Simulation summary

Ta2O5(100) surface (Cmmm), 3.9 Å thick layer
functional: DFT-r2SCAN
theoretical band gap: 3.51 eV
experimental value: bulk Ta2O5 (phase not stated): band gap 4.1 eV (approximate value)

ordered Zr0.5Ti0.5Si(100) surface (Pmn21), 7.5 Å thick layer
functional: DFT-PBEsol
work function: 3.79 eV

Au(001) surface (I4/mmm), 10.1 Å thick layer
functional: DFT-PBEsol
work function: 4.92 eV
experimental value: Au (fcc, Fm-3m): work function 5.47 eV (single crystal, (001) face)

beta1-NiZn(110) surface, 11.5 Å thick layer
functional: SevenNet-l3i5 (machine-learned potential)
surface energy: 1.45 J/m2

monoclinic ZnWO4(001) surface, 4.9 Å thick layer
functional: optB88-vdW
ionization energy: 8.13 eV

TiNbRu4Al2(11-20) surface (R-3m), 6.4 Å thick layer
functional: DFT-r2SCAN
density of states within about 0.2 eV of the Fermi level: 0.585 states/eV per atom

In3GaTeSe3 (P3m1), Br substituting for Te, 1 in 4
functional: r2SCAN+D3(BJ)
substitution energy: -0.05 eV

NbC(110) surface (F-43m), 3.4 Å thick layer
functional: PW91
remark: doubtful: it includes the strain energy of another functional's geometry
surface energy: 2.05 J/m2
experimental value: NbC (Fm-3m): mean surface energy 2.35 J/m²

OsRuAl4(100) surface (C2/m), 16.7 Å thick layer
functional: DFT-PBEsol
theoretical band gap: 0.00 eV

ZrNiAl(10-10) surface (P-62m), 11.9 Å thick layer
functional: DFT-PBE
work function: 3.70 eV

zincblende AlN
functional: DFT-PBE
lattice constant a: 4.407 Å
density: 3.182 g/cm³
mean distance to the nearest neighbour: 1.908 Å
shortest distance between two atoms: 1.908 Å
experimental value: a = 4.38 Å (zincblende); AlN (hexagonal, P63mc): density 3.26 g/cm³ (theoretical)

GeSe2 (P-3m1), sheet, number of layers: 2
functional: DFT-r2SCAN
remark: doubtful
work function: 5.79 eV

ordered Sc0.5Al0.5N (C2/m), Ge incorporated on the N sublattice (Ge_N) (next to 4 Al and 2 Sc), 1 out of 16
functional: DFT-PBEsol
lattice constant a: 10.29 Å
lattice constant b: 3.069 Å
lattice constant c: 5.402 Å
mean distance from the doped site to its 6 nearest neighbours: 2.399 Å
change in volume per atom: 6.848 %

ZrPtS2Se2 (P-3m1), Sb incorporated on the Se sublattice (Sb_Se) (next to 3 Zr), 1 out of 16
functional: PBE+D3(BJ)
density of states within about 0.4 eV of the Fermi level: 0.180 states/eV per atom

SrZn2Sb2 (P-3m1)
functional: DFT-PBEsol
lattice constant a: 4.476 Å
lattice constant c: 7.603 Å
experimental value: a = 4.503, c = 7.721 Å (polycrystal)

ordered Hf0.5Ti0.5N(11-20) surface (P-6m2), 6.0 Å thick layer
functional: DFT (LDA)
mean distance to the nearest neighbour: 2.020 Å
distance between the film's outermost nuclei: 4.557 Å
shortest distance between two atoms: 1.940 Å